Calculated properties

According to MACE-MPA-0 (machine-learned potential), Rb2SiP2 (No. 72) (remark: without LO-TO splitting) has a maximum zone-center phonon frequency (no LO-TO splitting) of 423 cm⁻¹.
When unstrained SiS2 (bulk chain structure of edge-sharing tetrahedra, Ibam) is measured, the highest zone-centre phonon is 630 cm⁻¹ (Raman). According to HISS, silicon(IV) sulfide (No. 33) ((001)-plane biaxial strain: -0.75%) (remark: without LO-TO splitting) has a maximum zone-center phonon frequency (no LO-TO splitting) of 602 cm⁻¹.
At the PET-OMat-S (machine-learned potential) level, VTl2F4 (No. 139) (+2.4% (001) biaxial strain, out-of-plane dimension fixed) (remark: without LO-TO splitting) shows a maximum zone-center phonon frequency (no LO-TO splitting) of 364 cm⁻¹.
At the PBEsol level, Rb2SnMg2Te4 (C2/m) (remark: without LO-TO splitting) shows a maximum zone-center phonon frequency (no LO-TO splitting) of 288 cm⁻¹.